Formula, Symmetry, Case, measured, Method, Remark, Result
alpha-trilithium nitride, -, "neutral Vac(N), lithium-rich, 32 atoms/cell", -, PET-OMat-S (machine-learned potential), -, formation enthalpy 0.87 eV
Al3Sb2P (100) surface, #119, film thickness 8.5 Å, -, HSE06, -, ionization potential (IP) 5.29 eV
Fe4Ni (110) surface, #87, film thickness 13.5 Å, -, r2SCAN+rVV10, -, WF 3.97 eV
PaPt3, #194, -, -, PBEsol, without LO-TO splitting, highest Γ-point phonon frequency 159 cm-1
Mg2AsI (11-20) surface, #160, film thickness 4.5 Å, -, HSE06@PBE, -, ionization potential (IP) 5.71 eV
alpha-caesium chloride, -, "neutral Vac(Cs), 32-atom simulation cell", -, PBE, "doubtful: the moment doesn't fit the electron count, so bands are partly filled on this k-mesh", total spin moment per cell 0.746 μB; largest on-site spin moment 0.053 μB
fluorite-type CoSi2, Fm-3m, "(111) surface, 9.3 Å film", -, PBE, -, surface energy per unit area 1.49 J m⁻²
wurtzite indium(III) antimonide (11-20) surface, -, film thickness 7.0 Å, -, PBE, -, avg. NN distance rNN 2.858 angstrom; slab thickness d between the centres of the outermost atoms 5.194 angstrom; closest atom–atom distance 2.839 angstrom
CuPt-ordered In0.5Ga0.5As (11-20) surface, -, film thickness 4.2 Å, -, PBE, -, ionization potential (IP) 5.06 eV
RbO, #71, -, "a = 4.201 Å (experimental cell quoted from Crystal Structures 1, on the paper's own axes), density 3.8 g/cm³ (orthorhombic, 298 K)", r2SCAN, -, lattice parameter along the a axis 4.184 angstrom; length of lattice vector b 5.995 angstrom; unit cell dimension c 7.074 angstrom; mass per unit volume 3.798 g/cm^3; avg. NN distance rNN 2.167 angstrom; closest atom–atom distance 1.518 angstrom
rocksalt magnesium selenide (001) surface, -, film thickness 8.2 Å, -, PBE, -, ionization potential (IP) 5.35 eV
K3AuGe4, Pmmn, "(100) surface, 16.4 Å film", -, PBEsol, -, electron affinity 2.84 eV
ordered Mg0.5Zn0.5O (11-20) surface, #156, film thickness 4.9 Å, -, r2SCAN+rVV10, -, electron affinity 3.17 eV
GaAlNAs (11-20) surface, #160, film thickness 3.6 Å, -, PBEsol, -, electron affinity 3.54 eV
Nb3Sb, #131, "Pb(Sb), 25% Pb-doped, under -2.4% (001) epitaxial strain", -, r2SCAN, doubtful, density of electronic states g(E) within roughly 0.4 eV on either side of the Fermi level 0.583 states/eV per atom
manganese monophosphide (001) surface, #62, film thickness 5.8 Å, -, PBEsol, -, surface energy per unit area 2.46 J m⁻²